zinc-blende gallium bismide by LDA → calculated band gap 0.00 eV
CoPdSi₂ (Pmn2₁, #31), 2/2 superlattice by HSE06 → calculated band gap 0.00 eV
CuPt-ordered Al₀.₅Ga₀.₅As by HSE06 → calculated band gap 1.74 eV
As₂CdHgP₂ (C222, #21), 2/2 superlattice by HSE06 → calculated band gap 0.45 eV
CMoV (P3m1, #156), 1/1 superlattice by MS2 → calculated band gap 0.00 eV [observed: CMoV (hexagonal): band gap = 0 eV (a metal, no gap)]
Ir2Co3Ni3 (Pmm2), 1 + 1 superlattice by GGA-PBEsol → calculated band gap 0.00 eV
HfMn₄Zn (F4̄3m, #216) by PBEsol+DMFT → calculated band gap 0.00 eV
Al₂GdIn (P4/mmm, #123) by HSE06 → calculated band gap 0.00 eV
MgAgAs-type PdSbYb by HISS → calculated band gap 0.00 eV
wurtzite cadmium(II) telluride (P6₃mc, #186) by HSE12 → calculated band gap 1.85 eV [observed: CdTe (P63mc): band gap = 1.47 eV (film, UV-Vis absorption)]
ordered Ba₀.₅Ca₀.₅O₂ (Cmmm, #65), 1/1 superlattice by LDA → calculated band gap 2.27 eV
AuO₂Y (P6₃/mmc, #194) by LDA → calculated band gap 2.63 eV
La₂N₄VW (Pmma, #51), 2/2 superlattice by HSE06 → calculated band gap 0.00 eV
Au₂CuLa (Cmcm, #63) by HISS → calculated band gap 0.00 eV
Al₂Cu₂HfNi₂Zr (P3m1, #156), 1/1 superlattice by r2SCAN+rVV10 → calculated band gap 0.00 eV
PbAt2, sheet, two layers, parallel, At over a deeper At by SCAN+rVV10 → calculated band gap 2.03 eV
GdLaO₈Ta₂ (P2, #3), 1/1 superlattice by HSE06 → calculated band gap 5.50 eV
HfInMgZr (Pmmm, #47), 2/2 superlattice by r²SCAN → calculated band gap 0.00 eV
BrCuINa (P3m1, #156) by r2SCAN+D4 → calculated band gap 1.77 eV
AgCuMg₄Ru₂ (P4/mmm, #123), 2/2 superlattice by HSE06 → calculated band gap 0.00 eV
Co₄Rh (I4/m, #87) by MS-B86bl → calculated band gap 0.00 eV
4H-germanium carbide (P6₃mc, #186) by HSE06 → calculated band gap 3.03 eV
BaSrMgZnSi2 (Pm), 2 + 2 superlattice by GGA-PBEsol → calculated band gap 0.00 eV
MoWN2 (P-6m2), 1 + 1 superlattice by HSE06 → calculated band gap 0.00 eV
InTi₄ (Immm, #71) by BLYP → calculated band gap 0.00 eV
In2NbVO8 (Amm2), 1 + 1 superlattice by PBEsol+U → calculated band gap 3.19 eV
Ta6WIr5 (Cmmm) by HISS → calculated band gap 0.00 eV
silver gallium diselenide (P4̄m2, #115) by HSE06 → calculated band gap 0.89 eV [observed: AgGaSe2 (I-42d): band gap = 1.8 eV]
AuGe₂La₂Zn (P6̄m2, #187) by r²SCAN → calculated band gap 0.00 eV
PSe₂Ti₂, ultrathin sheet by rVV10 → calculated band gap 0.00 eV
CuPt₃RhTa (R3m, #160) by r²SCAN → calculated band gap 0.00 eV
ordered Pd₂Al₁.₅Ga₁.₅ (P2/m, #10), 1/1 superlattice by HSE06 → calculated band gap 0.00 eV